When CsCl-type InY is calculated with PBEsol, the volume is 25.4 Å³/atom. In experiments on it, the volume is 27.65 Å³/atom (diffraction).
We ran PBEsol on Sn2GeSi [P-4m2] (ε_[001] = +1%, uniaxial) and found that its elastic constant C44 is 40.54 GPa, its energy difference ΔE with respect to the unstrained lattice is 0.523 meV/atom, its Hill-averaged Poisson ratio is 0.253, its aggregate compressional wave velocity V_P is 4.430 km/s, its polycrystalline shear wave velocity is 2.549 km/s and its Θ_D (elastic) is 278.2 K.
When calcite-type MgCO3 ((0001) biaxial strain, ε = -1%) is calculated with PBEsol, the volume is 9.2 Å³/atom. In experiments on unstrained MgCO3 (R-3c), the volume is 9.31 Å³/atom (297 K, diffraction).
When In5AlSc2 [I4/mmm] is calculated with PBEsol, the volume is 21.2 Å³/atom.
When MAX-phase Ti2CGe is calculated with vdW-DF-cx, the electronic DOS in a window of about ±0.2 eV centered on the Fermi energy is 0.395 states/eV per atom.
We ran PBEsol on GaP ((001) biaxial strain, ε = +1.6%) and found that its directionally averaged hole effective mass (harmonic mean) is 0.194 m₀, its Voigt–Reuss–Hill shear modulus is 52.11 GPa, its VRH-averaged elastic modulus E is 128.1 GPa, its energy difference ΔE with respect to the unstrained lattice is 4.118 meV/atom and its mean in-plane stress σ_∥ (positive = tensile) is 2.024 GPa. Experiment gives unstrained GaP (F-43m) a hole mass of 0.5 m_e (mean value), a shear modulus of 56.5 GPa and a Young's modulus of 140 GPa.
We ran LDA on SrBaO2 [P4/mmm] (remark: doubtful: the cell and its end members may not have kept one structure) and found that its mixing energy relative to SrO and BaO in the Fm-3m structure is 59.32 meV/atom.
We ran PBEsol on rock-salt ZrC [Fm-3m] and found that its ρ is 6.740 g/cm³, its nearest-neighbor distance averaged over all atoms is 2.334 Å, its a-axis length is 4.668 Å and its average distance from the Zr site to its 6 nearest neighbors is 2.334 Å. Experimentally, it has a density of 6730 kg/m³, or 6.73 g/cm³ and a = 4.698 Å (B1 (NaCl), MC_x).